B2 ScPt (Pm-3m, No. 221) | PET-OMAD-S (machine-learned potential) | bulk modulus 137 GPa
Lu-Ti-Al compound LuTiAl6 (P-6m2, No. 187) | PET-OMat-S (machine-learned potential) | volume 17.2 Å^3/atom
CsRb3Tl2Ag2Te4 (Pm), on the lattice of CsRb3Tl2In2Te4 | DFT (r2SCAN) | lowest Γ-point phonon frequency excluding acoustic modes (imaginary reported as negative) 13.25 cm^-1
BeZn3Hg2S5Se (Cm) | r2SCAN-L | electron band mass 0.15 m_e
Ta-Al compound TaAl2 (Cmmm, No. 65) | DFT (r2SCAN) | volume 15.9 Å^3/atom
CsK2InCl6 (R3), -2% biaxial strain in the (0001) plane | B3PW91 | computed E_g (direct) 5.585 eV
NbSe (P-6m2) | PET-OMAD-S (machine-learned potential) | volume 17.2 Å^3/atom
Cs2PbCl2At2 (I4/mmm, No. 139), ε_[110] = -1%, uniaxial | B3LYP | computed bandgap 3.48 eV
B2NAs (P-4m2) | DFT (r2SCAN) (remark: without LO-TO splitting) | top zone-centre optical mode 862 cm^-1
antifluorite sodium sulfide | PET-OMAD-S (machine-learned potential) | polycrystalline longitudinal elastic wave velocity v_l 5.129 km s⁻¹ | polycrystalline transverse sound velocity 2.912 km s⁻¹ | elastic Debye temperature θ_D 339.1 K
Mg-La-Pd-Al compound MgLaPd2Al (I-4m2, No. 119) | DFT (PBEsol) | N(E) within ~0.2 eV of E_F 0.564 states/eV per atom | G_H 21.06 GPa | E_VRH 58.65 GPa | C11 117.1 GPa | C12 71.50 GPa | C13 79.66 GPa
MgCu2Zn2O5 (R3m) | hybrid DFT (HSE06) (remark: doubtful: a missing or small moment may come from starting with too little spin, or none) | computed bandgap 0.00 eV
ScIn2AuO6 (P-1) | SOGGA11 | average ε_∞ 5.612 | isotropically averaged refractive index n(λ → ∞) 2.369
GeSi11 (P-4m2) | DFT (r2SCAN) | lowest Γ-point phonon frequency excluding acoustic modes (imaginary reported as negative) 86.10 cm^-1 | average lattice thermal conductivity at 300 K 77.32 W m⁻¹ K⁻¹ | lattice thermal conductivity perpendicular to the c axis at 300 K 91.98 W m⁻¹ K⁻¹ | c-axis lattice thermal conductivity at 300 K 48.01 W m⁻¹ K⁻¹ | mean phonon thermal conductivity κ_ph at 300 K, excluding phonon-isotope scattering 83.88 W m⁻¹ K⁻¹
magnesium gallium nitride (Mg3GaN) (Pm-3m, No. 221) | DFT (r2SCAN) | volume 15.5 Å^3/atom
W-Pd compound WPd3 (I4/mmm, No. 139), in the NbPd3 lattice | DFT (r2SCAN) | mean distance to the closest neighbouring atom 2.759 Å | W-site bond length averaged over the 12 nearest neighbours 2.785 Å
Ba2MnTeO6 (Fm-3m), -0.75% biaxial strain in the (001) plane | PBE0 (remark: not the ground state) | maximum local spin moment 4.417 Bohr magnetons | strain energy per atom 0.979 meV per atom | average in-plane normal stress (+ tensile, − compressive) -1.533 GPa; vs experiment: unstrained Ba2MnTeO6 (Fm-3m): ordered moment 4.34 μB (for Mn, 2.1 K, neutron powder diffraction)
mercury(II) hexafluorosilicate (R-3, No. 148) | AM05 (remark: without LO-TO splitting) | top zone-centre optical mode 711 cm^-1
La-Rh-Ga compound LaRhGa3 (I4mm, No. 107) | hybrid DFT (HSE06) (remark: without LO-TO splitting) | top zone-centre optical mode 233 cm^-1
magnesium tungsten arsenide (Mg3WAs3) (Cmcm, No. 63) | DFT (r2SCAN) | lowest Γ-point phonon frequency excluding acoustic modes (imaginary reported as negative) -77.92 cm^-1
ZnSnSb2 (I-42d), +1.5% biaxial strain in the (110) plane, other dimensions held | DFT (r2SCAN) | lowest Γ-point phonon frequency excluding acoustic modes (imaginary reported as negative) 51.89 cm^-1
rubidium iridium sulfide (RbIrS2) (R3m, No. 160) | DFT (PBEsol) | orientationally averaged effective hole mass (harmonic average) 0.919 m_e | G_H 41.06 GPa | E_VRH 104.6 GPa | C11 165.1 GPa | C12 60.21 GPa
Cd2Mg5O7 (R3m) | mTASK | electron band mass 0.51 m_e
titanium mercury iodide (Ti2HgI4) (C2/m, No. 12) | rVV10 (remark: doubtful: it includes the strain energy of another functional's geometry) | formation energy -0.80 eV/atom